HISS gives FeB4 in Pnnm a N(E) within ~0.4 eV of EF of 0.156 states/eV per atom.

DFT (PBEsol) gives RbFeS2 (001) in C2/c, monoclinic (t_film = 9.5 Å) an average nearest-neighbor distance ⟨dNN⟩ of 2.402 Å, an extent of the slab's atomic coordinates along the surface normal of 9.285 Å and a minimum distance between any two atoms of 2.054 Å.

mBEEF predicts that the point defect Zn_Hf× in YHf2Zn6 in P6/mmm, hexagonal (27-site supercell) (remark: doubtful: the average over energy may be far from the value at the Fermi level itself, and can even change the other way) has a N(E) within ~0.4 eV of EF of 0.557 states/eV per atom.

DFT (r2SCAN) predicts that the point defect Y_Hf in HfZrAsP in P-3m1, trigonal (1 of 8 replaced) has a N(E) within ~0.4 eV of EF of 0.284 states/eV per atom.

hybrid DFT (HSE06) gives LaIr2GeP (100) in P4/nmm, tetragonal (t_film = 4.1 Å) (remark: doubtful: it includes the strain energy of another functional's geometry) an E_surf of 1.28 J/m2.

DFT (PBEsol) predicts that V2Se3 (010) in Cm, monoclinic (t_film = 5.2 Å) has an E_surf of 0.37 J/m2.

DFT (r2SCAN) predicts that the point defect In_Al in LaPd2Al3 in P6/mmm, hexagonal (16.7% In substitution) has a N(E) within ~0.4 eV of EF of 0.445 states/eV per atom.

DFT (r2SCAN) predicts that Ba2Sr2Pd2Au in R3m, rhombohedral has an E_f of -0.53 eV per atom.

hybrid DFT (HSE06) gives the point defect V_As× (3-fold site) in Sr3Cu4As4 in P-3m1, trigonal (relative to the pure elements, supercell of 33 atoms) (remark: doubtful: it includes the strain energy of another functional's geometry) an E_form of 3.41 eV.

HSE06+D3(BJ) gives the point defect Ir_Se (site 2 of 2) in 2H ε-GaSe (6.25% Ir substitution) a calculated widest DOS gap near the Fermi level EF of 1.161 eV and a calculated highest occupied to lowest unoccupied eigenvalue gap of 0.000 eV. In experiments on undoped GaSe (P-6m2), the band gap is 2.0 eV (300 K).

DFT (r2SCAN) predicts that a neutral Ti-on-Hf antisite in HfTiRh6 in P4/mmm (32-atom cell) has a N(E) within ~0.4 eV of EF of 0.854 states/eV per atom.

SevenNet-l3i5 (machine-learned potential) gives Hf2Ti2CrN4 in Cm, monoclinic an aggregate shear-wave velocity VS of 3.301 km s⁻¹ and a Debye temperature from elastic constants of 487.4 K.

DFT (LDA) gives the point defect Te_Ga× (next to 3 Se and 1 Te) in Ga2Se2Te in Cc, monoclinic (40-site supercell) a total magnetic moment per cell of 0.981 Bohr magnetons and a maximum site-projected spin moment of 0.413 Bohr magnetons.

DFT (r2SCAN) gives Ir substituting for Pt (site 1 of 3) in PtS in P42/m (1 in 16) a unit-cell edge length a of 6.446 Å, a lattice constant c of 6.628 Å, an average distance from the impurity site to the 4 nearest atoms of 2.321 Å and a change in average atomic volume of 0.057 %.

DFT (PBEsol) gives the (10-10) surface of CoV in P63/mmc (12.2 Å film) a N(E) within ~0.2 eV of EF of 1.358 states/eV per atom, a spin polarization near the Fermi level of -3.87 % and a maximum site-projected spin moment of 0.988 Bohr magnetons.

hybrid DFT (HSE06) predicts that NaSbSe2 in C2/m, monoclinic has a median energy of optical excitations of 3.923 eV.